{"formula": "defect chalcopyrite CdGa2Se4", "case": "+4.5% biaxial strain in the (001) plane", "xc": "mBJ", "average electron effective mass [m0]": 0.22, "expt.": "unstrained CdGa2Se4 (I-4): electron mass = 0.14 m_e (single crystal, 13 K, analysis of measured exciton spectra)"}
{"formula": "monoclinic GeHf2N4", "sg": "P21/m", "xc": "LDA", "crystal density [g/cm3]": 8.118, "mean NN distance [Å]": 1.929, "lattice parameter a [Å]": 7.858, "b [Å]": 3.325, "lattice constant c [Å]": 8.542, "cell angle beta (conventional cell) [degrees]": 117.1}
{"formula": "rhombohedral HgZnSTe", "sg": "R3m", "case": "+1.5% uniaxial strain along [11-20], other dimensions held", "xc": "Stillinger-Weber (force field)", "strain energy [meV atom⁻¹]": 1.940, "applied uniaxial stress (σ > 0 for tension) [GPa]": 1.537}
{"formula": "rhombohedral ZrV6N7", "sg": "R-3", "xc": "PET-OMat-S (machine-learned potential)", "bulk elastic modulus [GPa]": 241}
{"formula": "ZB GaAs", "case": "-1.6% biaxial strain in the (001) plane", "xc": "PBE", "computed minimum vertical band gap [eV]": 0.230, "expt.": "unstrained GaAs (cubic, F-43m): band gap = 1.4 eV (298 K)"}
{"formula": "hexagonal Hf3Co3Ge2Si", "sg": "P-6", "xc": "r2SCAN", "remark": "doubtful: it includes the strain energy of another functional's geometry", "ΔH_f [eV/atom]": -0.65}
{"formula": "cubic GeSe", "case": "+3% biaxial strain in the (001) plane, other dimensions held", "xc": "revPBE", "strain energy [meV atom⁻¹]": 17.15, "mean in-plane normal stress in the tension-positive convention [GPa]": 3.593}
{"formula": "orthorhombic ZnBi2O6", "sg": "Pmn21", "xc": "PBE", "d_max from Bi to its first coordination shell [Å]": 2.218}
{"formula": "cubic GaSn2", "sg": "Fm-3m", "xc": "PBEsol", "remark": "doubtful", "DOS near E_F (about ±0.2 eV) [states/eV per atom]": 0.589, "average Fermi velocity [10⁵ m/s]": 10.12}
{"formula": "hexagonal WO3", "sg": "P6/mmm", "case": "at 8 GPa", "xc": "HSE06", "computed minimum vertical band gap [eV]": 2.564, "expt.": "WO3 (P21/c) at ambient pressure: smallest direct gap = 3.5 eV (direct optical gap, photoelectrochemical)"}
{"formula": "cubic CsCaCl3", "case": "+3% biaxial strain in the (110) plane, other dimensions held", "xc": "PBE", "mean NN distance [Å]": 3.000, "d_min(Ca–first shell) [Å]": 2.774, "d_max from Ca to its first coordination shell [Å]": 2.814}
{"formula": "ScZr2C3", "sg": "I4/mmm", "case": "+3% biaxial strain in the (110) plane", "xc": "BLYP", "DOS near E_F (about ±0.2 eV) [states/eV per atom]": 0.373, "strain energy [meV atom⁻¹]": 26.87, "mean in-plane normal stress in the tension-positive convention [GPa]": 9.965}
{"formula": "YGaAlN3", "sg": "P21", "xc": "PBE", "lattice parameter a [Å]": 5.855, "b [Å]": 5.224, "lattice constant c [Å]": 5.907, "crystal density [g/cm3]": 4.816, "mean NN distance [Å]": 1.971, "cell angle beta (conventional cell) [degrees]": 119.7}
{"formula": "B20 CoGe", "xc": "RPBE", "lowest optical-branch frequency at the BZ center (negative for an imaginary mode) [1/cm]": 129.0}
{"formula": "face-centered cubic Cu", "xc": "MACE-MPA-0 (machine-learned potential)", "G_H [GPa]": 45.75, "Hill-averaged Young's modulus [GPa]": 122.9, "elastic tensor component C11 [GPa]": 157.6, "elastic tensor component C12 [GPa]": 117.4, "elastic tensor component C44 [GPa]": 78.57, "expt.": "shear modulus = 46 GPa (99.90% pure), Young's modulus = 124 GPa (fcc), C11 = 168.4 GPa (single crystal, 300 K, adiabatic), C12 = 121.4 GPa (fcc), C44 = 75.4 GPa (fcc)"}
{"formula": "orthorhombic SnWO5", "sg": "Pmn21", "xc": "SCAN", "remark": "doubtful: it includes the strain energy of another functional's geometry", "ΔH_f [eV/atom]": -1.94}
{"formula": "hexagonal ZrTaN2", "sg": "P-6", "xc": "SevenNet-l3i5 (machine-learned potential)", "elastic tensor component C44 [GPa]": 107.5, "VRH Poisson's ratio": 0.329, "polycrystalline longitudinal sound velocity [km/s]": 6.379, "isotropic aggregate V_S [km/s]": 3.218, "Debye characteristic temperature from elastic data [K]": 464.6}
{"formula": "HfTiSe4", "sg": "P-3m1", "case": "+2% uniaxial strain along [11-20]", "xc": "rev-vdW-DF2", "DOS near E_F (about ±0.2 eV) [states/eV per atom]": 0.214, "strain energy [meV atom⁻¹]": 2.802, "applied uniaxial stress (σ > 0 for tension) [GPa]": 1.990}
{"formula": "PtPdGa2", "sg": "P4/mmm", "case": "on the lattice of PtNiGa2", "xc": "PBE", "remark": "without LO-TO splitting", "ω_max(Γ) [1/cm]": 209}
{"formula": "tetragonal ordered YIn0.5Ga2.5", "sg": "I4/mmm", "xc": "PBE", "crystal density [g/cm3]": 6.453, "mean NN distance [Å]": 3.065, "lattice parameter a [Å]": 6.214, "lattice constant c [Å]": 8.547, "mean bond length between the Ga site and its 12 nearest neighbours [Å]": 3.079}
{"formula": "rhombohedral LiBiO3", "sg": "R-3c", "xc": "PBEsol", "remark": "doubtful", "hole conductivity effective mass (directional harmonic mean) [m0]": 2.646}
{"formula": "trigonal InGa5P5Sb", "sg": "P3m1", "xc": "MACE-MPA-0 (machine-learned potential)", "G_H [GPa]": 33.28, "Hill-averaged Young's modulus [GPa]": 85.62, "elastic tensor component C11 [GPa]": 106.1, "elastic tensor component C12 [GPa]": 44.93, "elastic tensor component C13 [GPa]": 39.66, "elastic tensor component C33 [GPa]": 144.5}
{"formula": "monoclinic ordered Ta0.5Nb0.5Mo", "sg": "P2/m", "xc": "rSCAN", "computed energy gap [eV]": 0.00}
{"formula": "trigonal ordered AlP0.5As0.5", "sg": "P3m1", "xc": "r²SCANh", "computed energy gap [eV]": 2.56}